DFT results

vdW-DF gives P substituting for S in CdAl2S4 (I41/amd) (1 in 16) (remark: doubtful: it includes the strain energy of another functional's geometry) a substitution energy of 2.65 eV. PBE predicts that MnRuAs (manganese ruthenium arsenide) (P$\bar{6}$2m) has a volume of 14.8 Å³/atom. Experimentally, it has a volume of 14.76 Å³/atom (diffraction). rev-vdW-DF2 gives Ga substituting for W in WTaSe3Te (P3m1) (1 in 4) a substitution energy of 2.30 eV. PBEsol predicts that HfTiGe$_2$Si$_2$ (F222) (remark: doubtful: it includes the strain energy of another functional's geometry) has a formation energy of -0.54 eV/atom. PBE gives BaSrHfTiO$_6$ (Cm) a density of 6.671 g/cm³, a mean distance to the nearest neighbour of 2.177 Å, a lattice constant a of 10.00 Å, a lattice constant b of 5.776 Å, a lattice constant c of 5.776 Å and a β of the conventional cell of 125.3 °. r2SCAN predicts that a neutral Ti vacancy in B2 TiZn (Pm-3m) (32-atom cell) has a mean outward shift of the defect site's first shell of neighbours of -0.164 Å and a largest shift of a host atom of 0.164 Å. PBE predicts that the (001) surface plane of cobalt diphosphide (CoP$_2$) (P2$_1$/c) (10.2-Å-thick slab) has a surface energy of 1.22 J/m2. PBE+D3(BJ) gives the neutral point defect S$_\text{Sn}$ in TiSnS$_3$Se (P3m1) (24-site supercell, all Δμ = 0 relative to the elemental phases) a formation energy of 1.96 eV. PBE predicts that SnBi2S3 (Immm) has a density of 6.918 g/cm³, a mean distance to the nearest neighbour of 2.923 Å, a lattice constant a of 4.616 Å, a lattice constant b of 5.844 Å, a lattice constant c of 11.26 Å and a mean distance from S to its 6 nearest neighbours of 2.958 Å. MACE-MPA-0 (machine-learned potential) gives CuNiSeTe (R3m) a volume of 18.1 Å³/atom. PBEsol predicts that the neutral point defect Zr$_\text{i}$ in rock-salt zirconium carbide (Fm$\bar{3}$m) (Zr-rich environment, 54 atoms per supercell) has a formation energy of 9.53 eV. WC gives the (110) surface of zinc-blende InSb (F-43m) (13.7 Å film) an ionization potential of 4.50 eV. Experimentally, it has an ionisation energy of 4.77 eV (single crystal, (110) face, 300 K, p-type, 5e14 cm-3, photoelectric emission).